Ni3Ca2S2 (R-3m) by r2SCAN meta-GGA → computed band gap 0.0 eV
BaLiBr3 (Ama2) by HSE06 hybrid DFT → computed band gap 5.3 eV
NbMg2N3 (Cmc21) by HSE06 hybrid DFT → computed band gap 3.8 eV
ErCl3 (C2/m) by HSE06 hybrid DFT (remark: 4f levels left out) → computed band gap 6.3 eV
CdBiCsTe3 (Cmcm) by HSE06 hybrid DFT → computed band gap 1.4 eV
NiLaO3 (R-3c) by r2SCAN+U+rVV10 → computed band gap 0.0 eV; vs measured: band gap 0 eV (a metal, no gap)
BOF (Pca21) by evGW0 → computed band gap 13.5 eV
Co2YB6 (Pmma) by DFT (PBE) → computed band gap 0.0 eV
Sc6TeO12 (R-3) by HSE06 hybrid DFT → computed band gap 5.4 eV
petedunnite (ZnCaSi2O6) by DD-r2SCANH with spin-orbit coupling → computed band gap 8.1 eV
Cr2Fe2KSe5 (R3m) by r2SCAN meta-GGA → computed band gap 0.0 eV
Fe11Y2Si6 (R-3m) by r2SCAN meta-GGA → computed band gap 0.0 eV
SnMgAsP (Pna21) by HSE06 hybrid DFT → computed band gap 1.8 eV
TlSbO3 (R-3) by HSE06 hybrid DFT → computed band gap 3.3 eV
ZnCo3 (Pm-3m) by DFT (PBE) → computed band gap 0.0 eV
chalcopyrite AlCuS2 (I-42d) by HSE06 hybrid DFT → computed band gap 3.2 eV; vs measured: band gap 3.6 eV (chalcopyrite)